{"compound": "AgRuCl₆", "space_group": "R3̄", "method": "r2SCAN", "volume [Å³ per atom]": 23.2}
{"compound": "NaNpPo2", "space_group": "R-3m", "method": "r2SCAN+rVV10", "volume [Å³ per atom]": 35.0}
{"compound": "Mg₅TiIr₆", "space_group": "Immm", "method": "r2SCAN", "volume [Å³ per atom]": 14.7}
{"compound": "La₃Ni₄P₄", "space_group": "Immm", "method": "r2SCAN", "volume [Å³ per atom]": 17.3}
{"compound": "Y₃Co₄Ge₄", "space_group": "Immm", "method": "r2SCAN", "volume [Å³ per atom]": 17.1}
{"compound": "Sc₅Au", "space_group": "C2/m", "method": "r2SCAN", "volume [Å³ per atom]": 23.1}
{"compound": "LiLaIn₂Cl₆", "space_group": "C2/m", "method": "r2SCAN+rVV10", "volume [Å³ per atom]": 27.8}
{"compound": "CrCoAs", "space_group": "Pnma", "method": "r2SCAN", "volume [Å³ per atom]": 13.3}
{"compound": "Hf₄Fe₇Si₆", "space_group": "Im3̄m", "method": "r2SCAN", "volume [Å³ per atom]": 13.5}
{"compound": "Sr₂Ca₆Mn₈O₂₃", "space_group": "Pmm2", "method": "r2SCAN+U", "volume [Å³ per atom]": 11.0}
{"compound": "Nb₂Mo₃", "space_group": "P4/mmm", "method": "r2SCAN", "volume [Å³ per atom]": 16.5}
{"compound": "Rb₃Pa₃HfSe₈", "space_group": "R3̄m", "method": "r2SCAN+rVV10", "volume [Å³ per atom]": 31.4}
{"compound": "SrPt3Ag2", "space_group": "P6/mmm", "method": "r2SCAN", "volume [Å³ per atom]": 19.5}
{"compound": "C₁₅H₈F₅NO₃", "space_group": "P2₁", "method": "r2SCAN+rVV10", "volume [Å³ per atom]": 10.4}
{"compound": "BaRh₂Si₂", "space_group": "I4/mmm", "method": "r2SCAN", "volume [Å³ per atom]": 20.6}
{"compound": "MgZr", "space_group": "P4/nmm", "method": "r2SCAN", "volume [Å³ per atom]": 23.0}
{"compound": "KCrSe₂", "space_group": "R3̄m", "method": "r2SCAN", "volume [Å³ per atom]": 23.5}
{"compound": "IrPt₂", "space_group": "P3̄m1", "method": "r2SCAN", "volume [Å³ per atom]": 14.9}
{"compound": "LaCu₂As₂", "space_group": "P4/nmm", "method": "r2SCAN", "volume [Å³ per atom]": 18.5}
{"compound": "Ba7P3N", "space_group": "Cmcm", "method": "r2SCAN+rVV10", "volume [Å³ per atom]": 34.5}
{"compound": "Sc₂TiRh₃", "space_group": "Cmmm", "method": "r2SCAN", "volume [Å³ per atom]": 16.0}
{"compound": "LiPaNS", "space_group": "R-3m", "method": "r2SCAN", "volume [Å³ per atom]": 16.6}
{"compound": "AlGeSe₃", "space_group": "P3̄1m", "method": "r2SCAN+rVV10", "volume [Å³ per atom]": 23.5}
{"compound": "K₂PdICl₃", "space_group": "Amm2", "method": "r2SCAN+rVV10", "volume [Å³ per atom]": 30.3}
{"compound": "Ca₃Ni₄Ge₂", "space_group": "C2/m", "method": "r2SCAN", "volume [Å³ per atom]": 18.2}
{"compound": "Ca₂Ag₃Al₅", "space_group": "P4̄m2", "method": "r2SCAN", "volume [Å³ per atom]": 20.8}
{"compound": "Mg₄Rh₃Cu", "space_group": "I4/mmm", "method": "r2SCAN", "volume [Å³ per atom]": 14.8}
{"compound": "HfTa₅W₆", "space_group": "Immm", "method": "r2SCAN", "volume [Å³ per atom]": 17.0}
{"compound": "NaIn₂GaF₆", "space_group": "Fm3̄m", "method": "r2SCAN", "volume [Å³ per atom]": 14.8}
{"compound": "V6PtGa5", "space_group": "Immm", "method": "r2SCAN", "volume [Å³ per atom]": 14.3}
{"compound": "C₄H₄N₆O₂", "space_group": "P2₁/c", "method": "r2SCAN+rVV10", "volume [Å³ per atom]": 9.0, "observed": "volume = 9.66 Å³/atom (295 K, diffraction)"}
{"compound": "La₂Ni₂Sn", "space_group": "C2/c", "method": "r2SCAN", "volume [Å³ per atom]": 22.2}